Benchmark for CsNb4Br11 (Pmma)

### Volume
| source | value | notes |
|---|---|---|
| lab | 27.29 Å³/atom | diffraction |
| r²SCAN+rVV10 | 27.09 Å³/atom | calculated |